When the (1 1 0) face of cubic AlN in F4̄3m, #216 is calculated with r2SCAN+rVV10, the E_surf is 2.72 J m-2. When monoclinic Ba-Au-In compound Ba₂AuIn₃ in Cm, #8 is calculated with the RPA on formation and cohesion (on r2SCAN's orbitals), the cohesive energy E_coh from ACFDT-RPA is 2.95 eV per atom. We ran DFT-r2SCAN on hexagonal titanium manganese germanide Ti₂Mn₃Ge in P6₃/mmc, #194 (remark: the magnetic order is undecided) and found that its net spin moment is 0.18 Bohr magnetons per atom. We ran DFT-r2SCAN on orthorhombic Sr-Ag-Al compound SrAg₁₀Al₂ in Fmmm, #69 and found that its shear modulus μ is 25 GPa and its Young modulus is 69 GPa. When CaLaNiMoO6 in Pc is calculated with r2SCAN+U, the max. atomic moment is 1.69 μB, the magnetic polarization J is 0.00 T and the energy of the lowest non-ferromagnetic order relative to the ferromagnetic state is -4 meV per magnetic atom. When cubic Fe-Cu compound Fe₃Cu in Pm3̄m, #221 is calculated with DFT-r2SCAN, the max. atomic moment is 2.89 μB, the magnetic polarization J is 2.06 T, the abs(P(E_F)) is 72 % and the energy of the lowest non-ferromagnetic order relative to the ferromagnetic state is 126 meV per magnetic atom. When Ta2MoTc in Fm-3m is calculated with DFT-r2SCAN, the crystal density is 14.17 g/cm3, the formation energy with respect to competing phases is 7 meV atom⁻¹, the cohesive energy E_c is 7.34 eV per atom and the density of states at the Fermi level is 0.56 per eV per atom. When monoclinic bismuth iron oxide Bi₅Fe₂O₁₂ in C2/m, #12 is calculated with r2SCAN+U, the bulk modulus B is 132 GPa. We ran DFT-r2SCAN on orthorhombic cerium chromium boride CeCrB₄ in Pbam, #55 and found that its formation enthalpy is -0.59 eV per atom. When perovskite ScLaO₃ (start: HSE06) is calculated with G0W0 from HSE06 with spin-orbit coupling, the calculated bandgap is 7.12 eV. Experimentally, it has a band gap of 6.0 eV (onset of optical conductivity). When orthorhombic Y-Ni-Zn compound Y₄Ni₃Zn in Pmm2, #25 is calculated with DFT-r2SCAN, the bulk modulus B is 75 GPa. We ran AFQMC on the volume (against r2SCAN) on monoclinic BiSO₄F in C2/m, #12 and found that its relative change in cell volume on going from DFT to auxiliary-field QMC is -1.4 %. We ran DFT-r2SCAN on monoclinic hafnium titanium carbide Hf₂TiC₂ in C2/m, #12 and found that its net spin moment is 0.00 Bohr magnetons per atom. We ran r2SCAN+rVV10 on orthorhombic rubidium lithium chloride Rb₂LiCl₃ in Cmcm, #63 and found that its net spin moment is 0.00 Bohr magnetons per atom. When monoclinic Cs₂KCO₃F in C2, #5 is calculated with DFT-r2SCAN, the cell volume per atom is 20.4 Å³ per atom. When the (1 0 0) face of monoclinic hafnium zirconium carbide HfZrC in C2/m, #12 is calculated with DFT-r2SCAN, the E_vac − E_F is 4.50 eV.